Fe<sub>4</sub>Pt<sub>3</sub>Cu<sub>2</sub> in C2/m, no. 12 by DFT-r2SCAN (remark: doubtful: it includes the strain energy of another functional's geometry) => energy of formation -0.17 eV/atom
ordered Cs<sub>0.5</sub>Rb<sub>0.5</sub>Br<sub>0.5</sub>I<sub>0.5</sub> in P4/mmm, no. 123 by DFT-PBEsol => energy of formation -1.75 eV/atom
HfTa2WC4 in Cm by PET-OMat-S (machine-learned potential) => energy of formation -0.55 eV/atom
TaIr4Al5 in P4/mmm by r2SCAN+SOC (remark: doubtful: it includes the strain energy of another functional's geometry) => energy of formation -0.87 eV/atom
TaWN in P4/nmm, no. 129 by DFT-PBEsol => energy of formation -0.84 eV/atom
CrP<sub>4</sub> in C2/c, no. 15 by PET-OMat-S (machine-learned potential) => energy of formation -0.30 eV/atom
YRhAu<sub>2</sub> in I4/mmm, no. 139 by DFT-PBEsol => energy of formation -0.66 eV/atom
TaNbRu3 in Cmcm by DFT-r2SCAN => energy of formation -0.24 eV/atom
CuAg<sub>3</sub>Zn<sub>2</sub>Sn<sub>2</sub>S<sub>8</sub> in P1, no. 1 by DFT-PBEsol => energy of formation -0.38 eV/atom
AgCu<sub>2</sub>Al in Pmmn, no. 59 by PET-OMat-S (machine-learned potential) => energy of formation -0.10 eV/atom
red lead (Pb<sub>3</sub>O<sub>4</sub>) by DFT-PBEsol => energy of formation -1.06 eV/atom; vs experiment: formation enthalpy -718.6 kJ/mol (298 K, Kubaschewski thermochemical tables)
VW<sub>2</sub>Cr<sub>3</sub> in P4/mmm, no. 123 by DFT-HSE06 (remark: doubtful: it includes the strain energy of another functional's geometry) => energy of formation 0.44 eV/atom